Ga₄O [P4̄3m, cubic]; rev-vdW-DF2; volume 17.9 Å³ per atom
B3 AlAs, under biaxial strain of +1% in the (111) plane; DFT (PBE); volume 23.9 Å³ per atom [measured: unstrained AlAs (F-43m): volume = 22.67 Å³/atom (diffraction)]
GaInNSb [R3m, rhombohedral]; DFT-LDA; volume 19.3 Å³ per atom
GeSi3O8 [C2/m], +1.5% biaxial strain in the (100) plane; rigid-ion Morse (force field); volume 8.8 Å³ per atom
orthorhombic tridymite (SiO2) [C2221]; rigid-ion Morse (force field); volume 15.2 Å³ per atom [measured: volume = 15.08 Å³/atom (diffraction)]
Ti₂ZrMoC₄ [P2/m, monoclinic]; r2SCAN meta-GGA; volume 10.9 Å³ per atom
TiSe2 [P42/nmc], at 8 GPa; DFT-LDA; volume 18.7 Å³ per atom [measured: TiSe2 (P-3m1) at ambient pressure: volume = 21.60 Å³/atom (diffraction)]
TiNbC2 [P4/mmm]; DFT-LDA; volume 10.3 Å³ per atom
TaSi₂ [I4/mmm, tetragonal]; DFT (PBEsol); volume 14.5 Å³ per atom [measured: TaSi2 (P6422): volume = 14.47 Å³/atom (diffraction)]
Ag₂InSbO₅ [P4mm, tetragonal]; PW91; volume 15.4 Å³ per atom
V2Sn3S8Se2 [P3m1], +1.5% biaxial strain in the (0001) plane; PBE+D3(BJ); volume 21.0 Å³ per atom
fcc Sc; PET-OMat-S (machine-learned potential); volume 24.7 Å³ per atom [measured: volume = 23.41 Å³/atom (diffraction)]
ZnGeAs₂ [P4̄m2, tetragonal]; DFT-LDA; volume 21.8 Å³ per atom [measured: ZnGeAs2 (I-42d): volume = 22.40 Å³/atom (diffraction)]
Cd₂InSbO₂ [I4/mmm, tetragonal]; CHGNet 0.3.0 (machine-learned potential) (remark: doubtful: it relaxed to a cell whose proportions differ from the given one's by over 8%); volume 20.9 Å³ per atom
CdAl₂CSi [P3m1, trigonal], under an applied pressure of 3 GPa; PW91; volume 17.0 Å³ per atom
Rb₂KCrF₆ [Fm3̄m, cubic]; DFT (PBE); volume 18.0 Å³ per atom [measured: volume = 17.14 Å³/atom (diffraction)]
LaAlGe [P6̄m2, hexagonal]; DFT (PBEsol); volume 23.4 Å³ per atom [measured: LaAlGe (I41md): volume = 23.23 Å³/atom (diffraction)]
Li₆NSb [P6̄m2, hexagonal]; PET-OMat-S (machine-learned potential); volume 14.6 Å³ per atom
HfCoNiSi₂ [C2, monoclinic]; DFT (PBE); volume 13.6 Å³ per atom
W3MoS2Se6 [P3m1], +0.8% biaxial strain in the (0001) plane; GFN1-xTB (tight binding); volume 18.7 Å³ per atom
ordered ZnS₀.₅Se₀.₅ [Cm, monoclinic]; Stillinger-Weber (force field); volume 21.4 Å³ per atom
Ca₂CuFeO₄ [P4/mmm, tetragonal]; PBE+rVV10L; volume 12.0 Å³ per atom
RhCu2Al3 [Fmm2], at 2.5 GPa; PET-OMat-S (machine-learned potential); volume 13.9 Å³ per atom
ordered GaTe₀.₅Se₀.₅ [R3m, rhombohedral], under an applied pressure of 8 GPa; PBE+D3(BJ); volume 23.2 Å³ per atom
Mg2ZnCdO4 [P-4m2], -1% uniaxial strain along [110]; PET-OMat-S (machine-learned potential); volume 13.3 Å³ per atom
ordered Sc₀.₈Al₀.₂N [I4/mmm, tetragonal]; DFT (PBE); volume 11.0 Å³ per atom
Ti₃CrMo₂N₆ [P6̄, hexagonal], under biaxial strain of +0.75% in the (0001) plane; SevenNet-0 (machine-learned potential); volume 10.7 Å³ per atom
NbMoS₄ [P6̄m2, hexagonal]; GFN1-xTB (tight binding); volume 17.0 Å³ per atom
ZrTiCN [P4/mmm]; r2SCAN meta-GGA; volume 11.3 Å³ per atom
Si₂CGe [P3m1, trigonal]; PET-OMAD-S (machine-learned potential); volume 14.9 Å³ per atom
ScAlN2 [C2/m]; CHGNet 0.3.0 (machine-learned potential); volume 10.0 Å³ per atom
In2S3 [R-3c]; MACE-MPA-0 (machine-learned potential); volume 22.6 Å³ per atom [measured: volume = 21.83 Å³/atom (diffraction)]